Calculated properties

Compound; Symmetry; System; Method; Remark; Result; measured
NaLaHfSnO6; I-4; -0.8% uniaxial strain along [110]; r²SCAN; -; "cell parameter a 5.625 Å; c-axis lattice parameter 8.200 Å; density 7.106 g/cm³; ⟨d_NN⟩ 2.145 Å; minimum first-shell coordination distance d_min of La 2.464 Å; maximum first-shell La–neighbour separation r_max 2.464 Å"; -
KBiNb2O6; I-42m; -; SevenNet-0 (machine-learned potential); -; volume 13.4 A^3/atom; -
YInSc2Al2N6; C2; +1.6% strain applied along the [010] axis; GGA-PBE; -; "strain-induced change in total energy 2.480 meV atom⁻¹; σ_uniaxial (tensile > 0) 4.601 GPa"; -
PbSi11; P3m1; -; r²SCAN; -; formation energy from the elements 0.12 eV/atom; -
Mn3GaN; Pm-3m; spins alternating (111) planes; GGA-PBEsol; -; "density 7.910 g/cm³; ⟨d_NN⟩ 2.018 Å"; -
matlockite-type bismuth oxyiodide; -; -; optB88-vdW; -; effective mass of electrons 0.25 m₀; -
ZrTi3Si8; C222; -; rSCAN; doubtful: it includes the strain energy of another functional's geometry; formation energy from the elements -0.50 eV/atom; -
ZrSiC2; P63mc; -; GGA-PBEsol; -; "cell parameter a 3.285 Å; c-axis lattice parameter 11.22 Å; density 4.539 g/cm³; ⟨d_NN⟩ 1.972 Å"; -
CoCuAl; F-43m; -; GGA-PBEsol; -; "electronic DOS in a window of about ±0.2 eV centered on the Fermi energy 0.857 states/eV per atom; mean Fermi velocity ⟨v_F⟩ 2.938 10⁵ m/s; largest on-site spin moment 0.000 Bohr magnetons; electron spin polarization in an energy window around E_F -39.86 %"; -
tetragonal hafnium oxide; -; -; GGA-PBE; -; calculated VBM–CBM gap 4.69 eV; HfO2 (monoclinic, P21/c): band gap 5.31 eV (powder, 300 K, diffuse reflectance)
Sr2BiAsO6; I4/m; (001) in-plane biaxial strain of -3%; GGA-PBE; -; "strain-induced change in total energy 19.24 meV atom⁻¹; mean biaxial stress (tension positive) -7.332 GPa"; -
GeSi3O8; C2; -1.5% strain applied along the [010] axis; optB88-vdW; -; volume 13.8 A^3/atom; -
NaBaTiBiO6; F-43m; -; revPBE; -; calculated VBM–CBM gap 0.69 eV; -
InAlSb2; P3m1; (0001) in-plane biaxial strain of +0.5%; GGA-PBEsol; -; "cell parameter a 4.492 Å; c-axis lattice parameter 7.345 Å; density 4.985 g/cm³; ⟨d_NN⟩ 2.715 Å; minimum first-shell coordination distance d_min of Sb 2.677 Å; maximum first-shell Sb–neighbour separation r_max 2.825 Å"; -
Sr2MgCr2O7; P-421m; -; PBE+U; -; net magnetic moment μ 0.33 μB per atom; -
MgZnO2; Pmn21; (001) in-plane biaxial strain of +2%; GGA-PBE; -; "hole conductivity effective mass (directional harmonic mean) 0.878 m₀; strain-induced change in total energy 5.035 meV atom⁻¹; mean biaxial stress (tension positive) 2.961 GPa"; -